DFT results

With GGA-PBEsol, we obtain for Sr4Al3InSn4 (P3m1) a volume per atom of 28.4 Å³ per atom.
Calculations on orthorhombic zinc germanium dinitride with PET-OMAD-S (machine-learned potential) yield a volume per atom of 11.3 Å³ per atom. In the lab, ZnGeN2 (Pna21) shows a volume of 11.40 Å³/atom (diffraction).
With SevenNet-l3i5 (machine-learned potential), we obtain for magnesium metasilicate (MgSiO₃) (C2/m) a volume per atom of 9.4 Å³ per atom. As measured, MgSiO3 (Pbca) has a volume of 10.43 Å³/atom (diffraction).
Calculations on SrPbZrNbO₆ (P2/m) with GGA-PBE yield a volume per atom of 14.1 Å³ per atom.
Calculations on FeBiI (Pmn2₁) with GGA-PBEsol yield a volume per atom of 23.7 Å³ per atom.
With DFT-LDA, we obtain for MgZn₂HgSe₄ (Pmm2) a volume per atom of 24.5 Å³ per atom.
With rev-vdW-DF2, we obtain for orthorhombic germanium(II) selenide a volume per atom of 23.6 Å³ per atom. In the lab, GeSe (Pnma) shows a volume of 22.91 Å³/atom (diffraction).
With DFT-LDA, we obtain for sodium cuprate(III) (NaCuO₂) (C2/m) a volume per atom of 10.8 Å³ per atom. Experiment gives it a volume of 11.45 Å³/atom (diffraction).